Computed values

| Formula | Space group | Theory | Remark | E_f [eV per atom] | experiment |
|---|---|---|---|---|---|
| TiCdO3 | R3c | PBE | - | -2.2 | TiCdO3 (R-3): formation enthalpy -1231 kJ/mol (298 K, Barin's thermochemical tables) |
| BeMgS4 | P2_1/c | PBE | - | -0.6 | - |
| Ru2LaGe2 | I4/mmm | PET-OMat-S (machine-learned potential) | - | -0.7 | - |
| SrZrZn4Si4 | P4mm | PBE | - | -0.1 | - |
| NbNa2SbO6 | R-3 | SevenNet-0 (machine-learned potential) | - | -2.0 | - |
| Cu6SnMoS8 | Pm | PBEsol | - | -0.4 | - |
| Hf2CP | R-3m | r²SCAN | doubtful: it includes the strain energy of another functional's geometry | -1.2 | - |
| ZnRh2Ge3 | Fmm2 | PET-MAD-S 1.6 (machine-learned potential) | - | -0.3 | - |
| Nb2MgLi2O7 | I4/mmm | r2SCAN+rVV10 | - | -2.7 | - |
| ordered Hf0.4Zr0.6N | R-3m | PET-OMAD-S (machine-learned potential) | - | -2.0 | - |
| ordered Sn0.5Ge0.5 | P6_3/mmc | LDA+SOC | doubtful: it includes the strain energy of another functional's geometry | 0.1 | - |
| K4GeCS6 | P-62m | PET-MAD-S 1.6 (machine-learned potential) | - | -0.9 | - |
| CdSiSb2 | P4/mmm | PBE | - | 0.4 | - |
| Al3Cu2Ru | Fmm2 | revTPSS | doubtful: it includes the strain energy of another functional's geometry | -0.2 | - |
| ordered Mg0.5Zn0.5Se | P3m1 | LDA | - | -0.9 | - |
| AlGa2As3 | I-4m2 | PET-OMat-S (machine-learned potential) | - | -0.4 | - |
| ordered InTe0.5S0.5 | R-3m | PET-OMat-S (machine-learned potential) | - | -0.3 | - |
| HfSr4O6 | R-3c | SCAN | doubtful: it includes the strain energy of another functional's geometry | -3.3 | - |
| ScGaO3 | R-3c | WC | - | -2.7 | - |
| AlBAs2 | P-3m1 | rVV10 | - | 0.2 | - |
| SnGe4Se2Te3 | I4mm | PET-OMat-S (machine-learned potential) | - | -0.1 | - |
| Ca2Ta2O7 | Fd-3m | PBE | - | -3.1 | - |
| Sc7YN8 | P2/m | PBE | doubtful: it includes the strain energy of another functional's geometry | -1.9 | - |
| ZrPtSb2Br2 | Pm | LDA | doubtful: it includes the strain energy of another functional's geometry | -0.6 | - |